First-principles data

| formula | space group | system | functional | calculated smallest direct gap [eV] | experimental value |
|---|---|---|---|---|---|
| AgBr | Fm-3m, cubic | constrained to the AgCl lattice | r2SCAN | 3.709 | unstrained AgBr (phase not stated): smallest direct gap 4.44 eV (4.2 K, exciton peak plus binding energy, optical absorption) |
| rocksalt PbSe | - | uniaxially strained by +3.6% along [001], zero transverse strain | HSE06 | 0.814 | unstrained PbSe (rocksalt, Fm-3m): smallest direct gap 0.29 eV (300 K, direct) |
| antifluorite Be2C | - | uniaxially strained by +1.6% along [111], zero transverse strain | HSE06 | 4.849 | - |
| hexagonal Li3P | P6_3/mmc, hexagonal | (11-20) in-plane biaxial strain of +1% | GW (G0W0@PBE) | 2.908 | - |
| ordered Mg0.5Zn0.5O | P3m1, trigonal | +4.5% strain applied along the [0001] axis | r2SCAN | 2.195 | Mg0.5Zn0.5O (alloy, P63mc): band gap 4.5 eV (film) |
| periclase (MgO) | - | +1.5% shear deformation between [110] and [001] | PBE0@PBE | 7.091 | unstrained MgO (Fm-3m): band gap 7.77 eV (reflectance) |
| zincblende BP | F-43m, cubic | pressurized to 4 GPa | HSE06 | 4.426 | BP (F-43m): smallest direct gap 4.25 eV (film, photo- and electroreflectance) |
| K2PtBr4 | P4/mmm | -1% biaxial strain in the (001) plane | LDA | 1.288 | - |